First-principles data

1. LiBiTe2 (Fdd2): HSE theoretical least direct gap 1.05 eV
2. Mo4Te5Se3 (Cm): r²SCAN+rVV10 net magnetic moment 0.00 μB/atom
3. SrAl2O4 (C2): r²SCAN formation energy -3.32 eV/atom; vs expt.: SrAl2O4 (P21): formation enthalpy = -554.98 kcal/mol, or -3.438 eV/atom (298 K)
4. Ba2AgScO4 (1 1 0) surface (P4/mmm): r²SCAN ionization energy 4.91 eV
5. TiNb2C3 (1 3 1) surface (C2/m): r²SCAN work function 3.62 eV
6. TaW2B (0 2 3) surface (Cmcm): r²SCAN work function 4.77 eV
7. CaV6O16 (Pm), temperature: 300: r²SCAN lattice thermal conductivity in its best direction at 300 K by the Boltzmann equation in r2SCAN 6.80 W/(m K), mean lattice thermal conductivity with one isotope of each element at 300 K by the Boltzmann equation in r2SCAN 3.24 W/(m K), share of the heat-carrying phonons' scattering that is by four-phonon collisions at 300 K by the Boltzmann equation in r2SCAN 12.2 %, free path beyond which half of the heat is carried at 300 K by the Boltzmann equation in r2SCAN 11.7 nm, lattice thermal conductivity along a at 300 K by the Boltzmann equation in r2SCAN 1.33 W/(m K), lattice thermal conductivity along b at 300 K by the Boltzmann equation in r2SCAN 6.80 W/(m K)
8. BaMn2(AsO4)2 (R-3): r²SCAN+U formation energy -2.10 eV/atom
9. Hf(CN2)2 (Pbcn): DD-r²SCANH with spin-orbit coupling theoretical band gap 4.81 eV
10. KSr2Ta3O9 (P4/mmm): r²SCAN, from the optical spectrum plasma energy of the free electrons 4.19 eV
11. CsVO3 (0 1 0) surface (Pbcm): r²SCAN surface energy 0.19 J/m2
12. Li2SrTiSe4 (I-42m): r²SCAN formation energy -1.57 eV/atom
13. Rb2LiGaF6 (Fm-3m): r²SCAN volume 13.6 Å³/atom; vs expt.: Rb2LiGaF6 (R-3m): volume = 14.17 Å³/atom (diffraction)
14. Rb8Ge4Sb4O3S13I4 (P1): r²SCAN+rVV10 with the gap of HSE06, with independent particles film's extinction coefficient k at 193 nm 1.19, film's refractive index n at 193 nm 2.28
15. BaNiTe2 (Cmcm): r²SCAN volume 32.8 Å³/atom
16. TlTbTe2 (R-3m): a model fitted to full electron-phonon transport (PBEsol, on bands fitted to HSE06's) best power factor with electrons, as a mean over directions, by a model fitted to full matrix elements 21 μW/(cm K²)
17. HfSn(BO3)2 (P-1), temperature: 300: Boltzmann equation in r²SCAN mean lattice thermal conductivity at 300 K by the Boltzmann equation in r2SCAN 2.06 W/(m K), lattice thermal conductivity in its worst direction at 300 K by the Boltzmann equation in r2SCAN 1.31 W/(m K), ratio of the best direction's lattice thermal conductivity to the worst's at 300 K by the Boltzmann equation in r2SCAN 2.09, mean width of the phonons, as a share of their frequency, in r2SCAN at 300 K 3.7 %, share of the lattice thermal conductivity that is tunnelling between modes at 300 K by the Boltzmann equation in r2SCAN 21.03 %
18. Ni2Pd3 (P4/m): r²SCAN volume 13.4 Å³/atom
19. Sc2Mg2O (Fd-3m): anisotropic Eliashberg theory in PBEsol superconducting temperature by anisotropic Eliashberg theory 0.0 K
20. Al3SiP2ON7 (Pm): DD-r²SCANH theoretical band gap 5.07 eV
21. Li4Ag2PoTe2 (P-3m1): r²SCAN+D4 (remark: with spin-orbit coupling) energy above competing phases 78 meV/atom
22. MgZnSi2P4 (C2): r²SCAN+rVV10 theoretical band gap 1.56 eV
23. Cu21OTe16 (Pm): r²SCAN formation energy -0.09 eV/atom
24. P2S3 (Pnn2): r²SCAN+rVV10 shear modulus 11 GPa, Young's modulus 29 GPa
25. Sc4TiO8 (Amm2): LDA shear modulus 47 GPa, Young's modulus 129 GPa
26. Cu2SiTe3 (P42/mnm): HSE formation energy -0.16 eV/atom
27. NF3 (Pa-3): r²SCAN+rVV10 density 2.15 g/cm³, cohesive energy 2.39 eV/atom
28. Zn2NF (Pna21): r²SCAN hydrostatic piezoelectric coefficient 9.1 pC/N, least principal strain coefficient in a field along the polar axis -0.1 pC/N, largest piezoelectric shear coefficient 5.4 pC/N
29. Nb4As3Se (P-6m2): r²SCAN volume 17.6 Å³/atom
30. π-SnS (P213), no spin: r²SCANh theoretical band gap 2.02 eV; vs expt.: SnS (cubic, P213): optical gap = 1.51 eV (film, Cu-doped, chemical bath deposited)
31. AgAlO2 (Pna21): r²SCAN+rVV10, averaged at 300 K mean hole mass 3.25 mₑ
32. Mg2HfZr3N6 (C2): r²SCAN width of the clear window above the lowest plasmon 0.00 eV, width of the hyperbolic range of photon energy 0.00 eV, chroma C* 26, lightness L* 38, redness a* 20, yellowness b* -17